Simulation summary

WZrTe4 in P2_1/m by PBE+D3(BJ) -> volume 26.6 A^3/atom
Sr2ZrFeO6 in Fm-3m by PBE -> volume 12.5 A^3/atom
alpha-quartz SiO2 in P3221 by PBEsol -> volume 12.1 A^3/atom; vs observed: volume 12.57 Å³/atom (diffraction)
Ta4WTi2C7 in Cm by PBE -> volume 10.8 A^3/atom
Bi2Te2S in R-3m by r2SCAN+rVV10 -> volume 31.9 A^3/atom; vs observed: volume 32.29 Å³/atom (diffraction)
SnPtS2Se2 in P3m1 by rev-vdW-DF2 -> volume 22.1 A^3/atom
Sr2RuO2S2 in Imm2 by r2SCAN -> volume 18.3 A^3/atom
CoO (cobalt(II) oxide) in P4_2/mmc by MACE-MPA-0 (machine-learned potential) -> volume 11.5 A^3/atom; vs observed: CoO (Fm-3m): volume 9.71 Å³/atom (diffraction)
TiWSi4 in Amm2, uniaxial strain ε = -1% along [100] by PET-MAD-S 1.6 (machine-learned potential) -> volume 13.7 A^3/atom
FeNi5 in P-3m1, -1.2% uniaxial strain along [0001] by PET-OMat-S (machine-learned potential) -> volume 10.8 A^3/atom
Ni2PAs in C2/m by SevenNet-l3i5 (machine-learned potential) -> volume 13.4 A^3/atom
In3Ga2Al3P8 in Cm, biaxial ε∥ = +0.75%, (001) plane by PET-MAD-S 1.6 (machine-learned potential) -> volume 22.5 A^3/atom
NiBi2PbO6 in R3 by MACE-MPA-0 (machine-learned potential) -> volume 14.2 A^3/atom
Sr2HfTiO6 in I4/m by LDA -> volume 12.3 A^3/atom
Zr3HfSe8 in P-4m2 by PBEsol -> volume 23.2 A^3/atom
MoTaN2 in P-6m2 by MACE-MPA-0 (machine-learned potential) -> volume 10.6 A^3/atom
Ga8N5P3 in P3m1 by r2SCAN -> volume 14.4 A^3/atom
InAl3O6 in R3, -1.5% biaxial strain in the (11-20) plane by SevenNet-0+D3(BJ) (machine-learned potential) -> volume 9.3 A^3/atom
Sn2S2SeTe in P3m1, biaxial ε∥ = +2%, (0001) plane by LDA -> volume 25.2 A^3/atom
Zr2GeSiO8 in I-4, biaxial ε∥ = +2%, (100) plane by PET-OMat-S+D3(BJ) (machine-learned potential) -> volume 10.5 A^3/atom
InTaO2 in R-3m by PBEsol -> volume 15.1 A^3/atom
HfNb5N6 in Cmmm by WC -> volume 10.8 A^3/atom
Fe3PtNi8 in Pmmm by PBEsol -> volume 11.1 A^3/atom
Cu2GaAlO4 in P-3m1, +2% biaxial strain in the (0001) plane by MACE-MPA-0 (machine-learned potential) -> volume 11.2 A^3/atom
Mo3Si5C8 in P3m1 by r2SCAN -> volume 11.3 A^3/atom
PbCdTe2 in R3m by LDA -> volume 35.4 A^3/atom
BaSrTa2O6 in Amm2, +1.6% uniaxial strain along [100] by PBE -> volume 13.7 A^3/atom
MnFe4Co2 in Fmm2, biaxial ε∥ = -0.8%, (001) plane by PBE -> volume 11.3 A^3/atom
GeSi3O8 in Cmmm, -0.75% uniaxial strain along [010] by PBE -> volume 8.4 A^3/atom
W2MoGeSi5 in Cm, biaxial ε∥ = +3%, (100) plane by PBEsol -> volume 14.3 A^3/atom
Mg4ReGa in F-43m by MACE-MPA-0 (machine-learned potential) -> volume 18.3 A^3/atom
NaAlMo2O8 (sodium aluminum molybdate) in P-3m1, P = 1.5 GPa by PBEsol -> volume 13.6 A^3/atom; vs observed: NaAlMo2O8 (C2/c) at ambient pressure: volume 14.07 Å³/atom (diffraction)